PBEsol run on SnGeSeTe [R3m], -1.5% biaxial strain in the (0001) plane finished: unit-cell edge length a = 4.115 angstrom, c-axis length = 21.21 angstrom, mass per unit volume = 6.372 g/cc, average nearest-neighbor distance = 2.831 angstrom, d_min(Ge–first shell) = 2.830 angstrom, first-shell Ge bond distance (max.) = 2.965 angstrom
PBE+U run on kotoite-type Mn3B2O6 finished: unit-cell edge length a = 4.692 angstrom, length of lattice vector b = 5.762 angstrom, c-axis length = 8.813 angstrom; vs lab value: a = 4.646, b = 5.658, c = 8.74 Å (diffraction, on the paper's own axes)